A C atom (bonded to 2 H, O and C) of intact adsorbed EtOH on bare NiSi(010), in the setting Pnma, whose b is the shortest axis (coverage 0.89 per nm²) was studied in r²SCAN ΔSCF on r²SCAN+rVV10 geometries (remark: not checked against measurements; the thin slab distorts; the surface is metastable, as it has a lower form), where its core-level C 1s binding-energy shift (relative to C bonded to 2 H, O and C in gaseous EtOH, after adding the adsorbate-free surface's work function) equals -0.55 eV, its initial-state part of the C 1s shift (relative to C bonded to 2 H, O and C in gaseous EtOH, after adding the adsorbate-free surface's work function) equals 1.92 eV and its final-state (screening) part of the C 1s shift (relative to C bonded to 2 H, O and C in gaseous EtOH, after adding the adsorbate-free surface's work function) equals -2.47 eV.

Within HSE06 (relaxed in HSE06), amorphous indium gallium oxide (In:Ga = 3:1 in atomic ratio) with interstitial oxygen (at a site where it rests at charge 0 as a peroxide ion, with O bonded to In at 2.09 Å, In at 2.23 Å, and O bonded to In at 2.20 Å, In at 2.22 Å, Fermi level at the conduction band minimum, against ½O2) (remark: a learned potential made the glass; not checked against measurements, and a related check on crystals missed; one site in one model) is found to have an E^f (q = 0) of 0.97 eV, an E^f (q = -1) of 0.87 eV and an E^f (q = -2) of -0.09 eV.

gaseous MoF3Cl3 (name: trichlorotrifluoromolybdenum) was studied in ωB97M-V without VV10//ωB97X-D3(BJ), where its electric dipole moment equals 0.92 D.

A pair of substitutional Si and S atoms on the Cu sublattice of copper [Fm-3m, cubic] (108-site supercell) was studied in PBEsol on rescaled r²SCAN geometries (remark: not checked against measurements; only an order of magnitude, with no vibrational entropy), where its log₁₀ K_pair at 100 °C (dilute-limit equilibrium ratio of pair concentration to the product of isolated-solute concentrations, all per host atom) equals 1.0 and its log₁₀ K_pair at 400 °C (dilute-limit equilibrium ratio of pair concentration to the product of isolated-solute concentrations, all per host atom) equals 0.9.

Within r²SCAN+rVV10//rev-vdW-DF2, the reaction Al(N(CH3)2)(Cp)* → Al(N(CH3)2)* + (Cp)* on Al-terminated Al3Ti(110) (remark: this method puts whole depositions too far uphill) is found to have a ΔE_rxn (species adsorbed separately) of 0.92 eV.

AlH_ads → Al_ads + H_ads on the (110) surface of tungsten was studied in rev-vdW-DF2, where its r(Al···H) of the scissile bond in the transition structure equals 1.92 Å, its magnitude of the imaginary vibrational wavenumber at the saddle point, slab kept rigid equals 328 cm-1, its q_ads(TS), net Bader charge equals 0.27 e and its ZPE correction to Ea,fwd equals -0.04 eV.

the gas-phase ion-pair formation e⁻ + ZrCpBr2 → ZrBr2⁺ + Cp⁻ + e⁻ was studied in PBE0-D3(BJ)//ωB97X-D3(BJ) (remark: not checked against measurements), where its minimum energy thermochemically required for the reaction at 0 K equals 10.12 eV.

The reaction C11H19O2* + H* → Hthd at a full inhibitor layer of 2,2,6,6-tetramethyl-3,5-heptanedione (enol) (bound by Hthd + OH* → C11H19O2* + H2O; 1.4 per nm²) on a-SiO2 (4.1 OH/nm²) (1.45 nm² cell) was studied in rev-vdW-DF2//r²SCAN+rVV10 (remark: r2SCAN+rVV10 missed its lab check on layers' densities and losses; one patch of a glass that a learned potential made; the reference surface relaxed to a lower form; the slab has a lower form), where its ΔE‡ equals 2.20 eV, its energy change of reaction, with the products still adsorbed equals 2.04 eV, its energy change of reaction, with the gaseous product released from the surface equals 3.07 eV and its energy of desorption of the volatile product equals 1.03 eV.

Within r2SCAN, a Ga atom (bonded to 4 O; 3.33 Å from the defect) at interstitial H (charge +1; as a hydroxyl; nearest metals Ga at 2.3 Å, Ga at 2.5 Å, In at 2.7 Å, In at 3.1 Å and In at 3.3 Å) in amorphous In-Ga oxide (In:Ga = 2:1) (remark: not checked against measurements; a learned potential made the glass; includes a lasting rearrangement of the glass; without the cell's charged background, about 0.2 eV higher per unit of positive charge; with the core hole its sign may differ) is found to have a Ga 1s binding energy shift in the initial-state approximation, relative to the Ga mean in the pristine film of -0.44 eV and an initial-state contribution to the Ga 1s binding energy shift, referenced to the same atom with no defect present of -0.16 eV.

Within optB88-vdW//rev-vdW-DF2, adsorbed Ti(CH3NCH2) on the Si termination of C49-TiSi2(021) (indexed with a < c < b) (remark: the same calculation in rev-vdW-DF2 missed its lab check) is found to have a reaction energy to form it from solid titanium and gaseous CH4, NH3 and H2 of 0.51 eV.

diniobium carbide [P-3m1, trigonal] (r2SCAN structure) was studied in r²SCAN + spin-orbit coupling (remark: the lattice has imaginary phonons at 295 K in one or more functionals), where its average Fermi velocity equals 4.84 ×10⁵ m/s.

Sb-site Zr (Zr_Sb) in α-antimony(III) telluride (with the pure elements as reservoirs) was studied in r²SCAN+rVV10 with HSE06 band edges (remark: an unsure finite-size correction; not checked against measurements), where its defect formation energy with EF halfway between the VBM and CBM equals -2.23 eV and its equilibrium charge state for a mid-gap Fermi level equals 1 e.

C on O's site next to interstitial H in β-Ga2O3 [C2/m] (charge -1, on the O site with 3 Ga at 1.84 to 1.94 Å, atom: C with 1 H at 1.08 Å and 3 Ga at 1.88 to 1.95 Å, part of the defect) was studied in r2SCAN, where its ground-state Bader charge of C equals -1.11 e.

Within RPBE//rev-vdW-DF2, Cu4O3 [Fddd] (remark: open d shells are described poorly without a U; only collinear orders in a small cell were searched) is found to have a total magnetization per formula unit of 0.00 Bohr magnetons and a largest atomic magnetic moment of 0.42 Bohr magnetons. In the lab, Cu4O3 (I41/amd) shows an ordered moment of 0.46 μB (single crystal, for Cu, single-crystal neutron diffraction).

Within r2SCAN, a Zn atom (bonded to 5 O at 1.92 to 2.29 Å) in amorphous mixed oxide of indium, gallium and zinc in the atomic proportions 2:2:1 (defect-free, quenched sample 4) (remark: such values missed their lab check; a learned potential made the glass) is found to have a C_Q(⁶⁷Zn) of 21.9 MHz and an electric field gradient asymmetry parameter of 0.60.

An O atom (bonded to 2 In, 1 Ga and 1 Zn; 3.24 Å from the defect) at an O vacancy (charge 0; the missing O was bonded to 2 In and 2 Zn; nearest metals Zn at 1.5 Å, Zn at 1.9 Å, In at 1.9 Å, In at 2.4 Å and Ga at 3.5 Å) in amorphous InGaZnO4 (cooled at 270 K/ps) was studied in LAK on r²SCAN geometries (remark: such values missed their lab check; a learned potential made the glass; the sign means little, as η is near 1), where its ¹⁷O QCC (C_Q) equals -1.70 MHz.

the reaction AlH3(N(CH3)3)* → AlH3* + N(CH3)3* on Al-terminated θ-CuAl2(001) precovered with 8.2 Cl per nm² (1.46 nm² cell) was studied in harmonic transition-state theory on optB88-vdW//rev-vdW-DF2 (remark: the same calculation in rev-vdW-DF2 missed its lab check on clean surfaces' barriers; the surface itself rearranges; no saddle, and the path may rise further; may be too fast, as any rise to the separated fragments isn't counted), where its log10 of the forward rate constant in s⁻¹ at 200 °C equals -1.2, its log10 of the forward rate constant in s⁻¹ at 300 °C equals 1.5 and its log10 of the forward rate constant in s⁻¹ at 400 °C equals 3.4.

The reaction O-H* + Ru(EtCp)2 → O-Ru(EtCp)* + EtCpH (Ru(EtCp)2 = bis(ethylcyclopentadienyl)ruthenium) at a full inhibitor layer of (dimethylamino)trimethylsilane (bound by SiMe3(NMe2) + H* → SiC3H9* + C2H7N; 2.0 per nm²), less one molecule per cell, on β-Si3N4(0001) with 6.0 × 10¹⁴ cm⁻² OH and 6.0 × 10¹⁴ cm⁻² NH (1.50 nm² cell) was studied in HSE06-D3(BJ)//r²SCAN+rVV10 (remark: not checked against measurements; from a constrained structure, not a true saddle; the slab has a lower form), where its apparent activation energy relative to the separated reactants equals 0.26 eV, its energy barrier with respect to the adsorbed state equals 1.43 eV and its ΔE‡ shift of the TS level by the inhibitor (inhibited − uninhibited, best site on each) equals -0.72 eV.

Within r²SCAN-D4/SMD//B3LYP-D4, the aqueous oxidation of the Si-Si bond of Si(OH)-Si under the dimer of a nine-atom cage cut from Si(100) and capped with H (a cluster model of silicon) by H2O2 (3 further explicit waters, etchant at 1 mol/L, multistep oxidation) (remark: this method missed its lab check; the change with temperature is unreliable) is found to have a decadic logarithm of the Eyring–Polanyi rate per bond in s⁻¹ at 80 °C with etchant at 1 mol dm⁻³ of 2.2.

Within r2SCAN, N on O's site in amorphous In-Ga-Zn oxide (In:Ga:Zn = 1:1:4) (remark: a learned potential made the glass; not checked against measurements, and a related check on crystals missed; the sites that gave a value needn't be typical) is found to have a σ(ΔE_rxn) over sites for filling V_O from ½N2 (q = 0 → -1, EF = EC) of 0.54 eV and a σ(ΔE_rxn) over sites for filling V_O from ½N2 (q = +2 → -1, EF = EC) of 0.50 eV.

Within r²SCAN+rVV10, the reaction Si-O + NH3 → Si-NH2 + H-O of one molecule with one Si-O bond in Si4O5N2 glass (at one 1.65 Å bond picked for a low transition state, with the attacked Si bonded to 2 O and 2 N, and the leaving O to 2 Si at an angle of 91° to the bond) (remark: this method missed its lab check on reaction energies; a learned potential made the glass) is found to have a free energy change of the reaction at 25 °C with every gaseous species at 1 bar of 0.12 eV, a free energy change of the reaction at 400 °C with every gaseous species at 1 bar of 0.75 eV and a free energy change of the reaction at 900 °C with every gaseous species at 1 bar of 1.53 eV.

Within r2SCAN, lithium tantalate [R3c, rhombohedral] (LiNbO3-type structure, in tension along [0001], other stresses relaxed) (remark: past the first instability in r2SCAN) is found to have a lateral strain in the [2-1-10] direction at 15% elongation of -2.9 %, a lateral strain in the [2-1-10] direction at 17.5% elongation of -3.2 %, a lateral strain in the [2-1-10] direction at 20% elongation of -3.2 %, a lateral strain in the [2-1-10] direction at 22.5% elongation of -3.1 %, a lateral strain in the [2-1-10] direction at 25% elongation of -3.0 % and a lateral strain in the [2-1-10] direction at 27.5% elongation of -2.8 %.

the loss of H⁺ from [VOF2(H2O)3]⁺ to give [VOF2(OH)(H2O)2] in water was studied in ωB97M-V/SMD//B3LYP-D4 with 12 explicit outer waters (remark: this method missed its lab check; the method's mean absolute error on like measurements is 1.6 log units; a species may have a lower form), where its pKa value at 25 °C equals -0.6 and its standard Gibbs free energy change for the reaction at 25 °C equals -3.3 kJ/mol.

the gas-phase dissociative ionization e⁻ + TeCl(OiPr) → TeCl⁺ + OiPr + 2 e⁻ was studied in ωB97M-V//ωB97X-D3(BJ) (remark: not checked against measurements), where its minimum energy thermochemically required for the reaction at 0 K equals 11.13 eV.

Within optB88-vdW//r²SCAN+rVV10, the reaction C4H10N* → C4H9* + HN* at a full inhibitor layer of butylamine (bound by BuNH2 → C4H10N* + ½ H2; 5.9 per nm²) on clean (110) surface of molybdenum (1.54 nm² cell) (remark: r2SCAN+rVV10 missed its lab check on layers' densities and losses) is found to have a ΔE‡ of 1.34 eV.

Within binary-encounter-Bethe (BEB) theory on Hartree-Fock orbitals with an ωB97M-V threshold, gaseous FeF(CO)3 (name: tricarbonylfluoroiron) (remark: not checked against measurements; Hartree-Fock's electronic state may differ from DFT's; a ground state's spin is unsure) is found to have a total electron-impact ionization cross section at 10 eV of 0.168 Å², a total electron-impact ionization cross section at 12 eV of 0.385 Å², a total electron-impact ionization cross section at 15 eV of 0.693 Å², a total electron-impact ionization cross section at 20 eV of 1.87 Å², a total electron-impact ionization cross section at 30 eV of 5.19 Å² and a total electron-impact ionization cross section at 50 eV of 8.82 Å².

Within r²SCAN with HSE06 band edges, interstitial Mn in rutile TiO2 [P42/mnm] (in the growth that favours it most, with chemical potentials relative to the elements of -0.65 eV for Mn) (remark: a lower state may be missing; not checked against measurements) is found to have a formation energy at the VBM for charge state +6 of -10.20 eV, a formation energy at the VBM for charge state +5 of -9.58 eV, a formation energy at the VBM for charge state +4 of -9.62 eV, a formation energy at the VBM for charge state +3 of -7.29 eV, a formation energy at the VBM for charge state +2 of -4.59 eV and a formation energy at the VBM for charge state +1 of -1.43 eV.

gaseous BeCl2⁺ (doublet, cation of: beryllium dichloride) was studied in ωB97X-D3(BJ), where its harmonic wavenumber of normal mode 1 of 4 in order of increasing frequency equals 60 cm-1, its harmonic wavenumber of normal mode 2 of 4 in order of increasing frequency equals 137 cm-1, its harmonic wavenumber of normal mode 3 of 4 in order of increasing frequency equals 245 cm-1 and its harmonic wavenumber of normal mode 4 of 4 in order of increasing frequency equals 745 cm-1.

Within r²SCAN-D4//ωB97X-D3(BJ), gaseous TaOCl (name: chlorooxotantalum) (remark: a ground state's spin is unsure; lacks the spin-orbit correction) is found to have a singlet–triplet electronic energy gap (ET − ES) of -0.01 eV.

the dipolar dissociation (DD) channel e⁻ + O2CH → H⁻ + [CO2]⁺ + e⁻ (gas phase) (parent molecule: the neutral radical of the formato ligand) was studied in ωB97M-V//ωB97X-D3(BJ) (remark: not checked against measurements), where its minimum energy thermochemically required for the reaction at 0 K equals 12.37 eV.

the H-transfer step from adsorbed CH2N to the Ru(0001) surface, CH2N* → HCN* + H* was studied in harmonic transition-state theory on rev-vdW-DF2 (remark: this method missed its lab check on barriers), where its log10 of the forward rate constant in s⁻¹ at 200 °C equals 4.3, its log10 of the forward rate constant in s⁻¹ at 300 °C equals 5.9, its log10 of the forward rate constant in s⁻¹ at 400 °C equals 7.1 and its log10 kb (s⁻¹ per site, unit coverages) at 300 °C equals 5.4.

PPd5Sn [P4/mmm, tetragonal] (r2SCAN structure) was studied in r²SCAN + spin-orbit coupling + Boltzmann transport with a constant mean free path (remark: not checked against measurements), where its [ρ(B) − ρ(0)]/ρ(0) (orbital, B ⊥ J, mean of three axes, Bλ = 100 T nm) equals 0.83 %, its [ρ(B) − ρ(0)]/ρ(0) (orbital, B ⊥ J, mean of three axes, Bλ = 1000 T nm) equals 34 %, its longitudinal orbital MR (three-axis average, field × mean free path = 100 T nm) equals 0.54 % and its longitudinal orbital MR (three-axis average, field × mean free path = 1000 T nm) equals 17 %.